Calculated properties

- Ga2AlNP2 in I-4m2, #119: PBEsol ΔEf -0.34 eV atom⁻¹
- Ca2AsI in R3m, #160: HSE06 (remark: doubtful: it includes the strain energy of another functional's geometry) ΔEf -1.54 eV atom⁻¹
- lutetium orthovanadate (LuVO4) in Cmcm, #63: optB86b-vdW (remark: doubtful: it includes the strain energy of another functional's geometry) ΔEf -3.12 eV atom⁻¹
- MnNbPt2 in P4/mmm, #123: LDA ΔEf -0.49 eV atom⁻¹
- Nb4V3WAl4 in P2/m: PBEsol ΔEf -0.17 eV atom⁻¹
- Mg2Y in P6/mmm, #191: PBEsol ΔEf -0.07 eV atom⁻¹; vs measured: Mg2Y (P63/mmc): formation enthalpy -42.61 kJ/mol, or -0.1472 eV/atom (calorimetry)
- CdSn2Se2Te in P3m1: r2SCAN+SOC (remark: doubtful: it includes the strain energy of another functional's geometry) ΔEf -0.40 eV atom⁻¹
- SbLaO3 in R3m, #160: HSE06 ΔEf -2.41 eV atom⁻¹
- Cu2ZnSnS2Se2 in Fmm2, #42: LDA ΔEf -0.47 eV atom⁻¹
- Mn2InB2 in Cmmm, #65: HSE06 ΔEf 0.51 eV atom⁻¹
- ScRhZn4 in F-43m, #216: PBEsol ΔEf -0.50 eV atom⁻¹
- ordered SnS0.8Te0.2 in R-3m, #166: r²SCAN ΔEf -0.37 eV atom⁻¹